DFT results

Calculations on Co5Ge (C2/m) with DFT-r2SCAN yield a maximum local magnetic moment of 1.92 μ_B, a magnetization of 1.44 T, an abs(P(EF)) of 58 % and an E(lowest non-FM order) − E(FM) of 24.4 meV per magnetic atom. Calculations on a (4 1 1)-oriented Zr4As3 surface (I-43d) with DFT-r2SCAN yield a γ_surf of 1.42 J/m². Calculations on InGaN2 (P-4m2) with DFT-HSE06 yield a net magnetic moment μ of 0.00 μB/atom. Calculations on a (2 1 1)-oriented Sc4Si3 surface (I-43d) with DFT-r2SCAN yield a γ_surf of 1.57 J/m². With r²SCAN+rVV10, we obtain for Hf3SiO8 (I-42m) a density of 9.13 g/cm³, an energy relative to competing phases of 49 meV per atom and a cohesive energy of 7.61 eV/atom. Calculations on MnNi2In2 (P-3m1) with DFT-r2SCAN yield an average volume per atom of 16.4 Å^3/atom. Calculations on a (10-10)-oriented Ca2ScTaO6 surface (R3) (against: GaAs) with DFT-r2SCAN (remark: a learned potential puts a cut that couldn't be used 0.14 J/m² lower) yield a semilocal IP of 6.30 eV and an electron affinity Eea calculated with a semilocal XC functional of 1.71 eV. Calculations on MnNiAs (P-62m) with DFT-r2SCAN yield an average volume per atom of 13.7 Å^3/atom. With DFT-r2SCAN, we obtain for a (0001)-oriented Y3Zr2Sn3 surface (P63/mcm) (remark: on (0001), C next to Zr, H to Y and Zr) a DFT-r2SCAN energy of side-by-side CH4 dissociation products of -0.76 eV. Calculations on FeSi-type RuSi (P213) with DFT-r2SCAN yield an average volume per atom of 13.0 Å^3/atom. With DFT-r2SCAN, we obtain for the (11-3) surface of Hf2ZrO6 (P21/c) (against: InP) a semilocal IP of 7.18 eV and an electron affinity Eea calculated with a semilocal XC functional of 2.82 eV. Calculations on O in an interstitial position (O_i) in Ti5Si4 (Pnma) with DFT-r2SCAN yield a binding energy Eb of one inserted O atom of 2.89 eV, a relaxation volume Ω_rel of an interstitial oxygen atom of 6.0 Å³ and a change in total cell magnetisation on addition of one oxygen atom of 0.00 μ_B. Calculations on CO2 (Cmce) with r²SCAN+rVV10 yield a rigidity modulus of 6 GPa and a Young's modulus of elasticity of 15 GPa. In experiments on CO2 (solid, Pa-3), the Young's modulus is 13.12 GPa (80 K). With r²SCAN+rVV10, from the elastic constants, we obtain for Ba3HfSnSe4S3 (P63) a polycrystalline longitudinal sound velocity of 3.18 km/s, a polycrystalline shear wave velocity vs of 1.75 km/s and an elastic Debye temperature of 185 K. Calculations on Li31MnO8SCl15 (P4mm) with DFT-r2SCAN (remark: the magnetic order is undecided) yield a net magnetic moment μ of 0.09 μB/atom. With DFT-HSE06, we obtain for NH4C2HO4N6 (P21/c) a calculated energy band gap of 3.29 eV. With DFT-r2SCAN, we obtain for Pb2CuBS4 (I-4) a net magnetic moment μ of 0.00 μB/atom. Calculations on Mg2Zr (P-3m1) with DFT-r2SCAN yield an average volume per atom of 23.1 Å^3/atom. With DFT-r2SCAN, we obtain for Na2Ti3O7 (P21/m) a rigidity modulus of 46 GPa and a Young's modulus of elasticity of 121 GPa. Calculations on AlIrTa2O8 (Cmm2) with PBE0 yield a net magnetic moment μ of 0.00 μB/atom. With DFT-r2SCAN, we obtain for a (1 0 0)-oriented Sr3SnO5 surface (Imma) a γ_surf of 0.89 J/m². With DFT-r2SCAN, we obtain for TiWC2 (R3m) an average volume per atom of 10.3 Å^3/atom. With DFT-r2SCAN, we obtain for monoclinic ScOF (P21/c) an average volume per atom of 11.4 Å^3/atom. Measurements on it find a volume of 11.46 Å³/atom (diffraction). With DFT-r2SCAN, we obtain for Al5Rh3O12 (R3) a calculated energy band gap of 2.23 eV. Calculations on Eu4MgC3P2 (Pnma) with DFT-r2SCAN yield a formation enthalpy of -0.72 eV/atom. With DFT-r2SCAN, we obtain for a (2 2 1)-oriented TiNi4As2 surface (P42/mnm) a γ_surf of 1.50 J/m². Calculations on Li7MgBi (P3m1) with r²SCAN+rVV10 yield a density of 2.69 g/cm³, an energy relative to competing phases of 15 meV per atom, a cohesive energy of 2.02 eV/atom and a DOS at the Fermi level of 0.17 per eV per atom. With the study of doping limits (r²SCAN+rVV10, against HSE06's band edges), we obtain for RuOsTe4 (P212121) an n-type pinning energy below the CBM of -0.25 eV and a p-type doping limit above the VBM of -0.48 eV. With HSE06 with spin-orbit coupling where it matters, averaged at 300 K, over all directions, we obtain for AgBe2AlTe4 (I-4) an average hole effective mass (HSE06) of 0.49 m₀. Calculations on Cs3NbTeS3 (Pm) with r²SCAN+rVV10 yield an average volume per atom of 38.1 Å^3/atom. Calculations on a (1 1 2)-oriented TaP surface (I41md) with the study of adsorption in BEEF-vdW (on RPBE's structures) yield a standard deviation of the nitrogen adsorption energy over the BEEF-vdW ensemble of 0.23 eV. With DFT-HSE06, we obtain for PbHf2O6 (Pbcn) a calculated energy band gap of 3.67 eV.